Ir₃Sr₂O₈ (#12), neutral vacancy on the O sublattice
functional: r2SCAN
ΔM_tot per vacancy: 0.00 μB

AlSc₃O₆ (#148)
functional: HSE06
theoretical band gap: 6.31 eV

johannsenite (MnCaSi₂O₆)
functional: HSE06
cell volume per atom: 11.7 Å^3/atom
observed: volume = 11.65 Å³/atom (diffraction)

KNaPrNbO5 (P4/nmm)
functional: r2SCAN
cell volume per atom: 15.2 Å^3/atom

AgY₂Te (#63)
functional: r2SCAN
formation enthalpy: -0.92 eV atom⁻¹

Ga2ZrO5 (Cmcm)
functional: r2SCAN
theoretical band gap: 4.25 eV

RuSi₂ (#64), interstitial C
functional: r2SCAN
binding energy of a single interstitial C atom: -3.91 eV
effective volume of one added carbon atom: 11.1 Å3
net spin moment change of the simulation cell after inserting one carbon atom: 0.00 μB

Pt₃Co₂ (#139)
functional: r2SCAN
formation enthalpy: -0.14 eV atom⁻¹

orthorhombic MnNdO₃
functional: r2SCAN
compression modulus: 171 GPa

AlZn (#166)
functional: r2SCAN
compression modulus: 90 GPa

Ti5Si3 (P63/mcm)
functional: r2SCAN
formation enthalpy: -0.80 eV atom⁻¹
observed: formation enthalpy = -579 kJ/mol (hexagonal)

Al₁₆Mg₇SrGe₈N₃₂ (#121)
functional: r2SCANh
cell volume per atom: 11.2 Å^3/atom

Al₂ZnV (#123), no spin
functional: r2SCAN
cell volume per atom: 14.1 Å^3/atom

CaGeSe2 (P4/mmm)
functional: r2SCAN+rVV10
magnetic moment per atom: 0.00 μB per atom

Ti2Ga3Al (Cmmm), (131) surface, slab: large
functional: RPBE
*OH adsorption energy ΔE from RPBE: -1.00 eV

MoRu3 (P63/mmc), (10-13) surface
functional: r2SCAN
electron work function: 4.42 eV

Ir₃Fe₁₃ (#221)
functional: r2SCAN
mean specific surface energy of the Wulff polyhedron: 2.617 J/m²
equilibrium morphology flatness: 1
equilibrium crystal shape (ECS) elongation: 1
particle sphericity from the Wulff construction: 0.98
formation energy at a particle size of 5 nm: 0.119 eV atom⁻¹

wurtzite ZnTe (#186)
functional: r2SCAN
high-frequency dielectric constant ε∞ (r2SCAN): 7.67
observed: ZnTe (sphalerite, F-43m): electronic permittivity = 7.28

GaVMn₂(110) slab (#225)
functional: r2SCAN
remark: on (110), next to Mn and V
DFT-r2SCAN energy of side-by-side NH₃ dissociation products: -1.98 eV

MgIr2Al (Fm-3m)
functional: RPA on RPBE's orbitals, for r2SCAN's lowest face
surface formation energy calculated within the random-phase approximation (RPA): 2.41 J/m²

Co₁₀Ba₃O₁₇ (#166)
functional: r2SCAN
magnetic moment per atom: 0.00 μB per atom

NiGdSi₂(100) slab (#63)
functional: r2SCAN
E_surf: 1.64 J/m²

AgCd2InS4 (Cm), (001) surface
functional: r2SCAN
E_surf: 0.41 J/m²

Al2SnO5 (Cmcm), Fe on Al's site
functional: r2SCAN, against HSE06's band edges
donor CTL below the CB minimum: 3.22 eV
defect acceptor level above the valence band edge: 4.33 eV
trap depth of the deepest defect level, relative to the nearest band edge: 1.88 eV

L21 AlZrCo₂(110) slab, slab: large
functional: learned potential, on a structure that it relaxed and DFT didn't
ΔE_C* (MLFF energy and relaxation, not DFT-relaxed): 0.978 eV
CH₃ adsorption energy from a machine learning potential (structure relaxed with that potential, not DFT): 0.15 eV
MLIP adsorption energy of C relative to that of CH₃ (MLIP-relaxed structure, no DFT relaxation): 0.83 eV

SnBa₃O₄ (#62)
functional: HSE06
theoretical smallest valence-to-conduction band separation at the same k-point: 3.70 eV
theoretical Eg (with SOC): 3.55 eV

Sc4HfSiN4 (R-3m)
functional: r2SCAN
crystallographic density Dx: 5.72 g/cc
crystal binding energy relative to isolated atoms: 6.45 eV atom⁻¹
electronic DOS g(EF): 0.228 per eV per atom

Co₂CaO₄ (#88)
functional: r2SCAN+U
magnetic moment per atom: 0.00 μB per atom

Ti₂Ho₂O₇ pyrochlore
functional: HSE06
remark: 4f levels left out
theoretical band gap: 4.48 eV

Ni3Sb (Pm-3m)
functional: r2SCAN
remark: the magnetic order is undecided
largest atom-resolved magnetic moment: 0.13 μB
Js: 0.09 T
abs((N_↑ − N_↓)/(N_↑ + N_↓)) at EF: 21 %
energy by which FM order is favored over the best competing order: 1 meV per magnetic atom

NiAsO₃ (#162)
functional: r2SCAN+U+rVV10
largest atom-resolved magnetic moment: 1.70 μB
Js: 0.00 T
energy by which FM order is favored over the best competing order: -11 meV per magnetic atom

Bi₂Ba₃O₈(112̄0) slab (#166)
functional: r2SCAN
E_surf: 0.55 J/m²